Simulation summary

* wurtzite GaAs, Ag substitutional on Ga (AgGa), 1 of 18 replaced: r²SCAN lattice parameter a 3.990 Å, lattice parameter c 6.626 Å, mean dopant–neighbour distance over the 4 closest atoms 2.525 Å, change in average atomic volume 0.463 %
* VNbO4 in C2/m, (110) surface, 3.7 Å film: r²SCAN surface formation energy 0.76 J/m^2
* rhombohedral potassium calcium bromide KCaBr₃ in R3̄, No. 148, neutral vacancy on the Br sublattice (VBr), 30-atom host supercell: DD-PBE0 calculated maximum bandgap in the neighbourhood of the Fermi energy 4.298 eV, calculated energy separation between the highest filled and lowest empty states 2.040 eV, total spin magnetic moment of the cell 1 μB, maximum spin magnetic moment on a single atom 0.041 μB
* Ti3Nb13 in Amm2: optB86b-vdW density of states within about 0.4 eV of the Fermi energy 1.536 states/eV per atom
* monoclinic ordered Cs₀.₈₇₅Na₀.₁₂₅Te in Cm, No. 8: PBEsol formation energy per atom -0.83 eV atom⁻¹
* Cu9ZnGa2 in P4/mmm, neutral Zn-on-Cu antisite (site 1 of 4), 48-atom cell: HSE12s density of states within about 0.4 eV of the Fermi energy 0.210 states/eV per atom
* monoclinic Ga₅AlNP₅ in Pm, No. 6, neutral Li interstitial (Liᵢ), 24-atom host supercell: HSE06 calculated maximum bandgap in the neighbourhood of the Fermi energy 0.730 eV, calculated energy separation between the highest filled and lowest empty states 0.000 eV
* monoclinic Ba₃Si₂As₄ in C2/c, No. 15: HSE06 V/N 30.7 Å^3/atom; vs observed: volume = 30.00 Å³/atom (diffraction)
* fcc Cu, Ga on a lattice site (GaCu), 1 of 27 replaced: PBEsol density of states within about 0.4 eV of the Fermi energy 0.284 states/eV per atom
* monoclinic PdGeSe₃ in C2/m, No. 12, Cl substitutional on Se (ClSe) (site 1 of 3), 1 of 18 replaced: PBEsol (remark: doubtful: it includes the strain energy of another functional's geometry) substitution energy E_sub 0.05 eV
* tetragonal Ta-Pd-Ga compound Ta₂Pd₉Ga in P4/mmm, No. 123, neutral vacancy on the Pd sublattice (VPd) (site 3 of 4), 24-atom cell, chemical potentials of the pure elements: SOGGA (remark: doubtful: it includes the strain energy of another functional's geometry) ΔE_f 2.77 eV
* Co5Ga3 in Cmmm, neutral Ga vacancy (14-fold site), 32-atom cell: r²SCAN density of states within about 0.4 eV of the Fermi energy 0.641 states/eV per atom, spin polarization near E_F -40.96 %, total spin magnetic moment of the cell 25.73 μB, maximum spin magnetic moment on a single atom 2.164 μB
* hexagonal vanadium chromium boride V₂CrB₆ in P6/mmm, No. 191, (101̄0) face, t_film = 4.4 Å: PBEsol total magnetic moment per atom 0.00 μ_B/atom
* rhombohedral yttrium scandium nitride YScN₂ in R3m, No. 160, neutral vacancy on the Sc sublattice (VSc) (site 2 of 4), 48-atom host supercell: PBEsol (remark: doubtful: it relaxed to a cell whose proportions differ from the given one's by over 8%) total spin magnetic moment of the cell 0.118 μB, maximum spin magnetic moment on a single atom 0.020 μB
* hexagonal yttrium nickel aluminum germanide Y₃NiAl₃Ge₂ in P6̄2m, No. 189, (101̄0) face, t_film = 6.0 Å: GAM electron work function 3.27 eV
* monoclinic Mo-Pd-Pt compound Mo₄Pd₅Pt₃ in C2, No. 5: vdW-DF-C09 (remark: doubtful: it includes the strain energy of another functional's geometry) ΔE_mix vs. Immm MoPt₂ and Immm MoPd₂ -17.92 meV per atom
* tetragonal Ca-Ag compound Ca₂Ag in I4/mcm, No. 140, (101) face, t_film = 12.2 Å: r2SCAN+SOC calculated E_gap 0.00 eV
* LaCuNiGe2 in Cmme, Al substituting for Ge (5-fold site), 1 in 12: LDA density of states within about 0.4 eV of the Fermi energy 0.466 states/eV per atom
* Ga-III in I4/mmm, No. 139, (110) face, t_film = 18.0 Å: HSE06 density of states within about 0.2 eV of the Fermi energy 0.335 states/eV per atom
* tetragonal In₂SbBi in I4̄2d, No. 122: HSE06 calculated energy separation between the highest filled and lowest empty states 0.069 eV
* tetragonal potassium cadmium hydride K₃CdH₅ in I4/mcm, No. 140: PBEsol elastic tensor component C33 35.17 GPa, elastic tensor component C44 15.49 GPa, maximum zone-centre vibrational frequency of the computational cell 1472 cm-1, Poisson's ratio (Hill) 0.214, speed of sound (longitudinal, polycrystalline) 3.741 km s⁻¹, polycrystalline transverse sound velocity 2.258 km s⁻¹
* tetragonal Ti-Pd compound TiPd₇ in I4/mmm, No. 139: MEAM (force field) bulk modulus K 189 GPa
* triclinic potassium manganese chloride KMnCl₃ in P1̄, No. 2, Fe substitutional on Mn (FeMn), 1 of 6 replaced: r2SCAN+rVV10 calculated maximum bandgap in the neighbourhood of the Fermi energy 1.509 eV, calculated energy separation between the highest filled and lowest empty states 1.267 eV
* Pb2CdSTe2 in P-3m1, (11-20) surface, 4.3 Å film: PBEsol EA 3.85 eV
* Co3Ga, (100) film, about 7 Å thick, with Sn for the outermost Ga: r²SCAN (remark: doubtful) electron work function 4.38 eV
* cubic radium strontium platinum oxide Ra₂SrPtO₆ in Fm3̄m, No. 225, (110) face, t_film = 9.1 Å: HSE06 calculated E_gap 0.00 eV
* rhombohedral ordered Mg₀.₂Cd₀.₂Zn₀.₆Te in R3m, No. 160, (112̄0) face, t_film = 4.4 Å: r²SCAN avg. NN distance r_NN 2.607 Å, extent of the slab's atomic coordinates along the surface normal 2.981 Å, minimum atomic pair distance r_min 2.566 Å
* MgNiZn11 in P-1, neutral Zn vacancy (next to 2 Mg, 1 Ni and 9 Zn), 26-atom cell, from the pure elements: AM05 (remark: doubtful: it includes the strain energy of another functional's geometry) ΔE_f 1.19 eV
* tetragonal lanthanum bismuth telluride La₂BiTe in I4₁/amd, No. 141, neutral interstitial La (Laᵢ), 32-atom host supercell: r2SCAN+SOC density of states within about 0.4 eV of the Fermi energy 0.588 states/eV per atom
* rhombohedral Ta-W compound Ta₄W₃ in R3̄m, No. 166, vanadium substitutional on Ta (next to 5 Ta and 3 W), 1 of 16 replaced: r²SCAN substitution energy E_sub 0.05 eV
* orthorhombic Co-Au-Sn compound Co₂AuSn in Pmmm, No. 47, neutral vacancy on the Sn sublattice (VSn), 32-atom simulation cell, +1% equibiaxial strain parallel to (100), a {110} plane of the underlying tetragonal lattice: PBEsol+DMFT largest screened d-shell local moment in the paramagnetic phase 1.224 μB, largest instantaneous d-shell magnetic moment 1.706 μB
* trigonal Nb₃TiC₂Ge₂ in P3m1, No. 156, Zr substitutional on Ti (ZrTi), 1 of 4 replaced: optB88-vdW (remark: doubtful: it includes the strain energy of another functional's geometry) substitution energy E_sub 0.02 eV